Simulation summary

With HSE06, we obtain for tetragonal LaNbO4 a net magnetic moment of 0.00 μB/atom.
With r²SCAN, we obtain for orthorhombic SrSi6N8 (Imm2) a formation energy of -1.30 eV/atom.
With r²SCAN, we obtain for rhombohedral Hf2TiN (R-3m) a bulk modulus of 150 GPa.
Calculations on orthorhombic Cs2Hg3Se4 (Ibam) with G0W0@r²SCAN (with r²SCAN's spin-orbit coupling added) yield a computed least direct gap by G0W0 with spin-orbit coupling of 2.61 eV and a computed excess of the least direct gap over the band gap by G0W0 with spin-orbit coupling of 0.00 eV.
Calculations on monoclinic Ni2MnSe3 (P21/m) with r²SCAN+rVV10 yield a computed band gap of 0.00 eV.
With optB86b-vdW, we obtain for chalcopyrite BeSnAs2 a computed band gap of 0.67 eV.
Calculations on monoclinic Sc3ReSi3 (P21/c) with r²SCAN yield a density of 5.58 g/cm³, an energy above competing phases of 10 meV/atom, a cohesive energy of 5.59 eV/atom and a states at Fermi level of 0.38 per eV per atom.
With r²SCAN, we obtain for KU2O6 (Fm-3m) a formation energy of -3.21 eV/atom.
With r²SCAN, we obtain for orthorhombic V2B3 (Cmcm) (spin-unpolarized) a computed band gap of 0.00 eV.
Calculations on the (221) surface of cubic NbRu2Be (Fm-3m) with r²SCAN yield a surface energy of 2.84 J/m2.
Calculations on the (111) surface of Ta3In (Fm-3m) with r²SCAN yield a work function of 4.34 eV.
Calculations on orthorhombic CsHg2Bi (Pnma) with r²SCAN yield a formation energy of -0.21 eV/atom.
Calculations on the (110) surface of Ca3Ga2Ge3O12 (Ia-3d) with r²SCAN yield an ionization energy of 6.40 eV.
Calculations on the (01-12) surface of hexagonal ZnTiO3 (against: water) with band alignment (HSE06, as a correction to r²SCAN+rVV10) yield a margin for making hydrogen at pH 7 by HSE06 of 1.17 eV, a margin for making oxygen at pH 7 by HSE06 of 2.38 eV and a limiting margin for splitting neutral water by HSE06 of 1.17 eV.
Calculations on the (100) surface of orthorhombic CaPbAl4O8 (Imm2) with r²SCAN+rVV10 yield a semilocal electron affinity of 2.60 eV and a semilocal ionisation energy of 7.06 eV.
With r²SCAN, we obtain for tetragonal PrNi2Ge2 (I4/mmm) a shear modulus of 53 GPa and a Young's modulus of 139 GPa.
With r²SCAN, we obtain for L12 HoAl3 a formation energy of -0.46 eV/atom.
Calculations on hexagonal AcPt3 (P63/mmc) with r²SCAN yield a shear modulus of 53 GPa and a Young's modulus of 144 GPa.
Calculations on the (230) surface of Ag2CdSiS4 (Pc) with r²SCAN (remark: perhaps lowered by a distortion) yield a surface energy of 0.32 J/m2.
Calculations on the (010) surface of orthorhombic Y3In5 (Cmcm) with r²SCAN yield a surface energy of 0.94 J/m2.
Calculations on orthorhombic ScZr2Sn (Cmcm) with r²SCAN yield a formation energy of -0.46 eV/atom.
With r²SCAN, we obtain for orthorhombic Tm9Fe10Ge10 (Immm) a density of 9.24 g/cm³, an energy above competing phases of 38 meV/atom and a states at Fermi level of 0.48 per eV per atom.
Calculations on orthorhombic NaCaAsO4 (Pnma) with r²SCAN yield a bulk modulus of 69 GPa.
Calculations on Ag16Hg8CoSi7O32 (P1) (pH: 7) with a Pourbaix diagram (r²SCAN, with tabulated energies of ions and oxides) yield a driving force to decompose in water at pH 7 and 1.23 V of 0.18 eV per atom, a share of its atoms other than O and H that dissolve or leave as gas at pH 7 and 1.23 V of 97 % and a volume of the solids with oxygen that it turns into at pH 7 and 1.23 V, over its own of 0.0.
Calculations on orthorhombic SrGdCuSe3 (Pnma) with HSE06 yield a computed least direct gap of 1.86 eV.
Calculations on triclinic Hg8Cd15PtSe16S8 (P1) with r²SCAN+rVV10 yield a largest atomic moment of 0.74 μB, a magnetisation of 0.00 T and a lead of parallel spins over the best other order of -5 meV per magnetic atom.
With r²SCAN, we obtain for the (310) surface of ScZr3N (Pm-3m) a surface energy of 1.88 J/m2.
With the study of doping limits (r²SCAN, against HSE06's band edges), we obtain for tetragonal Ag2HgSiSe4 (I-42m) a n-type doping limit below the conduction-band bottom of 0.06 eV, a p-type doping limit above the valence-band top of 0.28 eV and a lower doping limit of 0.06 eV.
With r²SCAN+rVV10, we obtain for α-Al2O3 (R-3c) a formation energy of -3.37 eV/atom. In experiments on it, the formation enthalpy is -399 kcal/mol (α, 298 K).
With HSE06, we obtain for rhombohedral CuTi6N4 (R-3m) a computed band gap of 0.00 eV.
Calculations on ScGa7N8 (Cm) with HSE06 yield a volume of 11.7 Å³/atom.
With HSE06, we obtain for monoclinic Ag2CdGeTe2Se2 (C2) a computed least direct gap of 0.79 eV and a computed band gap with spin-orbit coupling of 0.63 eV.